Simulation summary

- RbKMgF$_{4}$ (space group #160): PBE0 net magnetic moment μ 0.00 μ_B/atom
- VRuP$_{2}$ (space group #164): r²SCAN net magnetic moment μ 0.00 μ_B/atom
- LiNiGe (space group #62): r²SCAN net magnetic moment μ 0.00 μ_B/atom
- NaFeO$_{2}$ (sodium ferrite) (space group #36): r2SCAN+U net magnetic moment μ 0.00 μ_B/atom; vs experiment: NaFeO2 (R-3m): saturation moment per atom = 1.25 μB (in a saturating field, pulsed-field magnetization to 25 T)
- Ba3SnI2 (space group C2/m): r2SCAN+rVV10 net magnetic moment μ 0.00 μ_B/atom
- chalcopyrite Ga$_{0.5}$Al$_{0.5}$N: GGA-PBE net magnetic moment μ 0.00 μ_B/atom
- SrSbAs$_{2}$ (space group #12): r²SCAN net magnetic moment μ 0.00 μ_B/atom
- Li$_{2}$RhIn (space group #47): r2SCAN+rVV10 net magnetic moment μ 0.00 μ_B/atom
- KAuHg (space group #74): r²SCAN net magnetic moment μ 0.00 μ_B/atom
- K$_{2}$MgNbF$_{6}$ (space group #225): r²SCAN (remark: the magnetic order is undecided) net magnetic moment μ 0.00 μ_B/atom
- EuIrSi (space group #109): r²SCAN net magnetic moment μ 0.00 μ_B/atom
- Cs$_{2}$RbAuGe$_{4}$ (space group #59): r2SCAN+rVV10 net magnetic moment μ 0.00 μ_B/atom